DFT results

When LiAgCl2 (lithium silver chloride) [No. 166] is calculated with LDA, the volume is 17.7 Å³/atom.
We ran PET-MAD-S 1.6 (machine-learned potential) on Ca2AsF [No. 166] and found that its volume is 21.6 Å³/atom.
We ran PBE+D3(BJ) on InB7N8 [No. 44] and found that its volume is 10.3 Å³/atom.
We ran PET-OMat-S (machine-learned potential) on silicon carbide (SiC) [No. 156] and found that its volume is 10.5 Å³/atom. Experimentally, SiC (24-layer polytype, R3m) has a volume of 10.37 Å³/atom (diffraction).
When MgZr2O5 (magnesium zirconium oxide) [No. 63] (-0.75% (001) biaxial strain) is calculated with MACE-MPA-0 (machine-learned potential), the volume is 13.9 Å³/atom.
When intermetallic WMoCuAl5 [No. 123] (-0.8% (001) biaxial strain) is calculated with PW91, the volume is 14.6 Å³/atom.
When intermetallic MgAu2Al [No. 194] (-1% strain applied along the [0001] axis) is calculated with EAM (force field), the volume is 19.2 Å³/atom.
When NiHgF3 (nickel mercury fluoride) [No. 221] is calculated with PBE, the volume is 13.7 Å³/atom.
We ran MACE-MPA-0 (machine-learned potential) on BaMnSb2 (barium manganese antimonide) [No. 139] (+1.2% (001) biaxial strain) (remark: not the ground state) and found that its volume is 31.2 Å³/atom. Experiment gives unstrained BaMnSb2 (I4/mmm) a volume of 31.22 Å³/atom (diffraction).
When PbSiAs2 [No. 160] (+1.5% (0001) biaxial strain) is calculated with MACE-MPA-0+D3(BJ) (machine-learned potential), the volume is 27.8 Å³/atom.
We ran vdW-DF-C09 on SnCdZn2O4 (tin cadmium zinc oxide) [No. 6] and found that its volume is 13.5 Å³/atom.
When intermetallic NiZnSn2 [No. 164] is calculated with SevenNet-l3i5 (machine-learned potential), the volume is 20.0 Å³/atom.